crystal	space group	system	functional	remark	volume [Å³ per atom]	measured
indium(I) sulfide (In2S)	Cmcm	(001) biaxial strain, ε = -4.5%	r²SCAN+D4+SOC	-	22.4	-
rhombohedral molybdenum disulfide	-	-1% uniaxial deformation along [1-100]	rVV10	-	18.3	unstrained MoS2 (R3m): volume = 17.73 Å³/atom (diffraction)
La2PtCuP2	P-6m2	-	rMS-RPBEl	-	20.8	-
Ru2RhAl3	Cmmm	-	HISS	-	13.0	-
AuGeBi	P3m1	-	PET-OMat-S (machine-learned potential)	doubtful: it relaxed to a cell whose proportions differ from the given one's by over 8%	24.4	-
Zr6C	P-31m	-	BEEF-vdW	-	21.2	-
Ta2NbWC3	R3m	-	r²SCAN	-	12.0	-
half-Heusler LuPdBi	F-43m	-	optB86b-vdW+U	-	24.0	-